Calculated properties

formula; space group; case; method; remark; result; expt.
Ti3O5(OH)2; C2/m; on the r2SCAN+rVV10 structure; G0W0@PBE; -; calculated band gap 5.0 eV; Ti3O5(OH)2 (layered trititanate, C2/m): band gap = 3.65 eV (nanostructure, UV-vis diffuse reflectance)
CsNpTe2; R-3m, #166; -; r2SCAN+rVV10 shifted to the HSE06 gap; -; direct absorption at 589 nm 12 per μm; -
2D heterostructure MoTe2/ZnPS3; -; -; r2SCAN+rVV10 with HSE06 band edges; -; electron barrier from the lower sheet into the upper -0.334 eV; -
LaCu7O12; Im-3; at 600 K; r2SCAN; -; "four phonon percent of heat carrying phonons scattering 6; tunnelling percent of conductivity 8"; -
La2AuGa7; P4mm; -; r2SCAN; -; "field gradient Vzz (Au) -1.13 ×10²¹ V/m²; field gradient's asymmetry (Au) 0.00; quadrupole coupling size (Au) 14.9 MHz; highest NQR line (Au) 7.45 MHz"; -
Ba2Ag; Pnma, #62; -; r2SCAN; -; resistivity times mean free path along worst axis 50.6 ×10⁻¹⁶ Ω m²; -
K3P6N11; P4132; Ba on K's site, site 8c at 0.75 0.75 0.75; r2SCAN with HSE06 band edges; -; "transition level above valence band (+1/-1) 3.90 eV; transition level below conduction band (+1/-1) 1.50 eV; transition level above valence band (-1/-3) 5.18 eV; transition level below conduction band (-1/-3) 0.21 eV"; -
Cu3MgCo4O12; Im-3, #204; -; HSE06; -; sizes of the largest moments within atomic spheres (Co) 1.05 μB; -
HgH2SeBr2; Cmc21, #36; -; r2SCAN+rVV10; -; "field gradient Vzz (Hg) -13.1 ×10²¹ V/m²; field gradient's asymmetry (Hg) 0.81; quadrupole coupling size (Hg) 122 MHz; highest NQR line (Hg) 67.3 MHz"; -
Cu2GeTe3(101) on Ge4As2Te7(0001); -; -; r2SCAN+rVV10 with HSE06 band edges; this method failed a lab check: a barrier's change between two metals on one substrate; electron barrier 0.21 eV; -
V2Co2Zn; P4/mbm, #127; -; r2SCAN; -; best other order less best altermagnet 5.8 meV per magnetic atom; -
SrLa2YIr; P4/mmm, #123; -; r2SCAN; -; "quadrupole coupling size (Ir) 545 MHz; highest NQR line (Ir) 273 MHz"; -